Computed values

Within LDA, Sc4LiCu2Zn (R-3m) is found to have a calculated band gap E$_g$ of 0.00 eV.
Within rVV10, triclinic C$_8$H$_{10}$ClN$_3$O (P$\bar{1}$) (at 0.5 GPa) is found to have a calculated band gap E$_g$ of 2.66 eV.
Within r2SCAN, tetragonal SnCr$_8$ (I4/mmm) (on the lattice of Fe8Sn) is found to have a calculated band gap E$_g$ of 0.00 eV.
orthorhombic Ga$_5$N$_2$P$_2$As (Imm2) (+1% uniaxial strain along [010]) was studied in GW (G0W0@r²SCAN), where its calculated band gap E$_g$ equals 1.47 eV.
Experimentally, NiS2 (cubic pyrite, Pa-3) has a band gap of 0.3 eV (300 K, optical studies). Within HSE06+D3(BJ), NiS2 (P63mc) is found to have a calculated band gap E$_g$ of 0.00 eV.
Within sX-LDA, rhombohedral ZrBaPI (R3m) is found to have a calculated band gap E$_g$ of 0.00 eV.
Within PBEsol, Zr5MnRh4 (P4/mmm) is found to have a calculated band gap E$_g$ of 0.00 eV.
Within r²SCAN-L, tetragonal BiZnNO (P4/nmm) (at 12 GPa) is found to have a calculated band gap E$_g$ of 0.95 eV.
Within M06-SX, trigonal In$_2$AlN$_2$P (P3m1) is found to have a calculated band gap E$_g$ of 0.00 eV.
Within WC, monoclinic ordered MgCu$_2$Si$_{0.5}$Ge$_{0.5}$S$_3$Se (Cm) (at 10 GPa) is found to have a calculated band gap E$_g$ of 1.37 eV.
Within rev-vdW-DF2, trigonal VZr$_2$S$_4$Se$_2$ (P3m1) is found to have a calculated band gap E$_g$ of 0.00 eV.
tetragonal Pt$_7$CoSi$_2$ (I4/mmm) was studied in LAK, where its calculated band gap E$_g$ equals 0.00 eV.
orthorhombic ordered K$_2$LiAl$_{0.5}$Ga$_{0.5}$P$_2$ (I222) (at 8 GPa) was studied in r2SCAN, where its calculated band gap E$_g$ equals 2.25 eV.
trigonal ordered Sb$_2$S$_{1.5}$SeTe$_{0.5}$ (P3m1) (+0.75% uniaxial strain along [1-100]) was studied in HSE06+D3, where its calculated band gap E$_g$ equals 0.67 eV.
Within HSE06, V6CoSi7 (P4/mmm) is found to have a calculated band gap E$_g$ of 0.00 eV.
rhombohedral PdBa$_2$Se (R$\bar{3}$m) was studied in LDA, where its calculated band gap E$_g$ equals 0.73 eV.
Within HSE06, Mg4Nb2Se9 (P63/m) is found to have a calculated band gap E$_g$ of 1.82 eV.
Within TASK, tetragonal AuSr$_2$LiO$_4$ (P4/mmm) (-1% biaxial strain in the (001) plane) is found to have a calculated band gap E$_g$ of 2.19 eV.
orthorhombic CBrN (Imm2) was studied in HSE06+D3, where its calculated band gap E$_g$ equals 6.36 eV.
LaY4Cd5 (P4/mmm) (on the lattice of LaY4In5) was studied in PBEsol, where its calculated band gap E$_g$ equals 0.00 eV.
cubic WPb$_3$O$_6$ (Fm$\bar{3}$m) was studied in HSE06@PBE, where its calculated band gap E$_g$ equals 1.16 eV.
Within GW (G0W0@r²SCAN), monoclinic Rb$_2$AsGeH (P2$_1$/m) (on the lattice of Rb2AsSnH) is found to have a calculated band gap E$_g$ of 0.76 eV.
Within r²SCAN0, monoclinic Cu$_2$AgAsSe$_3$S (Cm) is found to have a calculated band gap E$_g$ of 1.34 eV.
As measured, unstrained ZnS (zincblende, F-43m) has a band gap of 3.85 eV (19 K, measured value quoted from literature). hexagonal ZnS (P6$_3$mc) (+2.25% uniaxial strain along [1-100], other dimensions held) was studied in PBEsol, where its calculated band gap E$_g$ equals 1.96 eV.
Measurements on unstrained Cr2B (tetragonal, I4/mcm) find a band gap of 0 eV (metallic, no gap). Within LDA, CuAl2-type Cr$_2$B (+2% uniaxial strain along [001]) is found to have a calculated band gap E$_g$ of 0.00 eV.
trigonal In$_2$Ti$_6$N (P$\bar{3}$m1) (at 3 GPa) was studied in vdW-DF-C09, where its calculated band gap E$_g$ equals 0.00 eV.
Hg2Zn2S3Te (R3m) (+1% biaxial strain in the (11-20) plane, other dimensions held) was studied in HSE06, where its calculated band gap E$_g$ equals 0.00 eV.
Hf3NbO8 (Cmmm) was studied in optPBE-vdW, where its calculated band gap E$_g$ equals 0.00 eV.
Sn2SBr2 (R-3m) was studied in DD-RSH-CAM, where its calculated band gap E$_g$ equals 1.36 eV.
VTaSiC3 (P3m1) (+1% uniaxial strain along [1-100], other dimensions held) was studied in HSE06, where its calculated band gap E$_g$ equals 0.00 eV.
tetragonal CdNaAsO$_4$ (I$\bar{4}$) was studied in HSE06, where its calculated band gap E$_g$ equals 4.11 eV.
monoclinic HfIn$_2$SiO$_7$ (Cm) (+1.6% uniaxial strain along [001], other dimensions held) was studied in r2SCAN, where its calculated band gap E$_g$ equals 3.32 eV.